Simulation summary

According to r2SCAN+D3(BJ), a (111)-oriented surface of Ti6Sn2O (Fm-3m) (19.1 Å film) has a theoretical bandgap of 0.00 eV.
According to DFT-r2SCAN, the (001) surface of Ag2ClF2 (Fddd) (9.5 Å film) has a mean nearest-neighbour distance of 2.245 Å, a slab thickness between the outermost nuclei of 8.669 Å and a minimum distance between any two atoms of 2.088 Å.
At the DFT-HSE06 level, a (10-10)-oriented surface of Ti6PtTe2 (P-62m) (12.5 Å film) shows an average DOS within approximately ±0.2 eV of the Fermi level of 0.590 states/eV per atom.
At the HLE17 level, a sheet of Ag2CdP2S6 (C2/c) (1 layer) shows an IP of 7.65 eV.
According to DFT-PBEsol, TiMo5Al2 (R-3m) has an average DOS within approximately ±0.4 eV of the Fermi level of 1.111 states/eV per atom.
According to r2SCAN+rVV10, a 2D sheet of PbBi2S4 (R-3m) (1 layer) has an electron affinity of 5.20 eV.
According to DFT-HSE06, a (100)-oriented surface of BaIrCu (C2/m) (15.9 Å film) has a work function Φ of 2.39 eV.
At the DFT-PBEsol level, a neutral O interstitial in ScHfPt (Pnma) (24-atom cell, from the pure elements) shows a defect formation energy of -3.65 eV.
According to DFT-HSE06, Zn2CdHgTe4 (I-42m) has a theoretical bandgap of 1.31 eV.
According to r2SCAN+D3(BJ), PtS2 (R-3m) has a cell volume per atom of 19.1 Å3/atom. In experiments on PtS2 (P-3m1), the volume is 18.26 Å³/atom (diffraction).
At the mBEEF level, SnTe (P63/mmc) (remark: doubtful: it includes the strain energy of another functional's geometry) shows a heat of formation of -0.17 eV atom⁻¹. In experiments on SnTe (Fm-3m), the formation enthalpy is -14.5 kcal/mol (298 K).
At the DFT-HSE06 level, a (100)-oriented surface of SrPtZn (P4/nmm) (8.7 Å film) (remark: doubtful) shows an average DOS within approximately ±0.2 eV of the Fermi level of 0.331 states/eV per atom.
At the DFT-r2SCAN level, Mo4Rh8CoNi3 (Cm) shows an average DOS within approximately ±0.4 eV of the Fermi level of 0.803 states/eV per atom, a spin polarization near the Fermi level of -4.11 %, a max. atomic spin moment ms of 1.673 μB and a mixing energy relative to MoRh2Co and MoRh2Ni in the Amm2 structure of 2.168 meV per atom.
According to r2SCAN+D3(BJ), CdAl2SnO6 (P-3m1) has a unit cell dimension a of 3.155 Å and a lattice constant c of 13.36 Å.
At the DFT-HSE06 level, a (11-20)-oriented surface of CsO3Br (R3m) (9.7 Å film) shows a surface energy per unit area of 0.14 J/m2.
At the HSE06+D3 level, Bi2In2Ga2Se9 (C2/m) shows a mean interatomic distance between gallium and its 6 nearest neighbouring atoms of 2.669 Å.
According to DFT (LDA), Hg incorporated on the In sublattice (next to 1 As and 3 P) in In2GaP2As (Cm) (1 in 12) (remark: doubtful: it includes the strain energy of another functional's geometry) has a substitution energy of 1.18 eV.
At the PBEsol+DMFT level, Ti4CrAlN2 (P-6m2) shows a long-time d-shell moment in the paramagnet (maximum over sites) of 2.998 μB and a largest instantaneous d-shell magnetic moment of 3.439 μB.
At the DFT-r2SCAN level, In incorporated on the Ag sublattice in PtAgCu8Al2 (P1) (1 in 4) shows a substitution energy of -0.09 eV.
According to DFT-PBEsol, Mo incorporated on the vanadium sublattice in VRuGa (I4mm) (1 in 9) has an average DOS within approximately ±0.4 eV of the Fermi level of 0.620 states/eV per atom.
According to DFT-r2SCAN, Sb substituting for S (next to 3 Mo) in WMoSTe3 (P3m1) (1 in 6) (remark: doubtful: it includes the strain energy of another functional's geometry) has a substitution energy of 1.71 eV.
According to DFT-PBEsol, a (110)-oriented surface of NaAlSe2 (I-42d) (4.7 Å film) has an IP of 5.56 eV.
According to vdW-DF-cx, a neutral In-site vacancy in Rh2PtIn (I4/mmm) (32-atom cell, from the pure elements) (remark: doubtful: it includes the strain energy of another functional's geometry) has a defect formation energy of 3.03 eV.
According to PET-OMat-S (machine-learned potential), a (10-10)-oriented surface of Ca2Pd3Sb (P63/mmc) (4.8 Å film) has a surface energy per unit area of 0.86 J/m2.
At the TM level, RbKPt2O4 (Amm2) (remark: doubtful: it includes the strain energy of another functional's geometry) shows a heat of formation of -0.91 eV atom⁻¹.
At the WC level, a neutral Zn self-interstitial in ordered ZnSe0.25Te0.75 (P3m1) (32-atom cell) shows a net spin magnetic moment per cell of 0.026 μB and a max. atomic spin moment ms of 0.007 μB.
At the DFT-PBEsol level, Pt incorporated on the Ni sublattice in PdNiF6 (R-3) (1 in 4) shows a theoretical width of the largest electronic gap close to EF of 0.300 eV and a theoretical E_gap (HOMO-LUMO) of 0.000 eV.
At the DFT-r2SCAN level, a (0001)-oriented surface of Mn3Ga4 (R-3m) (19.5 Å film) shows a theoretical bandgap of 0.00 eV.
According to SevenNet-l3i5 (machine-learned potential), Ti4GaN2 (Cmcm) has a heat of formation of -1.25 eV atom⁻¹.
At the r2SCAN+D4 level, Zn3Se2Te (Cc) shows a theoretical bandgap of 1.76 eV.
At the DFT-r2SCAN level, Au3Ag2In4 (P3m1) shows a heat of formation of -0.19 eV atom⁻¹.
At the DFT-PBEsol level, a neutral Sb-site vacancy in YNi4Sb2 (P42/mnm) (28-atom cell, from the pure elements) shows a defect formation energy of 2.28 eV.